Simulation summary

ZrTiNbN₃ (Imm2, no. 44) by TM → calculated band gap 0.00 eV
CaSb₂HfO₆ (R3, no. 146) by HSEsol → calculated band gap 4.38 eV
KLaIn₂Br₆ (R3, no. 146), same cell size and shape as KYIn₂Br₆ by r2SCAN (remark: doubtful: two programs disagree under PBEsol) → calculated band gap 3.12 eV
TiTaNb (I4mm) by LDA → calculated band gap 0.00 eV
Ti₄CN₃ (Pmmm, no. 47) by HSE06 → calculated band gap 0.00 eV
Pb₂CuO₂F₂ (I4/mmm, no. 139), same cell size and shape as Ba₂CuO₂F₂ by r2SCAN+rVV10 → calculated band gap 0.00 eV
NiAs-type aluminum monophosphide (P6₃/mmc, no. 194), under 8 GPa pressure by HSE12s → calculated band gap 0.00 eV [measured: AlP (F-43m) at ambient pressure: band gap 2.5 eV]
Cs₂AgCl (R3m, no. 160) by WC → calculated band gap 1.47 eV
RuPb₂ (I4/mcm, no. 140), under 1.5 GPa pressure by HSE06 → calculated band gap 0.00 eV
Zn₂TeCl₂ (C2/m, no. 12) by HSE06+D3(BJ) → calculated band gap 0.00 eV
Hg₂Zn₃S₄Se (Imm2, no. 44) by rMS-RPBEl → calculated band gap 0.76 eV
2H-tungsten(IV) selenide (P6₃/mmc, no. 194), +4.5% shear, axes [11̄00] and [112̄0] by DD-RSH-CAM+SOC → calculated band gap 1.40 eV [measured: unstrained WSe2 (2H, P63/mmc): band gap 1.2 eV (bulk, indirect)]
LaH₂Br (R3̄m, no. 166), under 1.5 GPa pressure by HSE06+D3 → calculated band gap 3.22 eV
TiHfSb (I4/mmm) by HSE06 → calculated band gap 0.00 eV
KSnH (Ama2, no. 40), biaxial ε_∥ = -2%, (001) plane by HSE06 → calculated band gap 0.90 eV
Ga2AlAsS3 (Cm) by TPSSh → calculated band gap 1.66 eV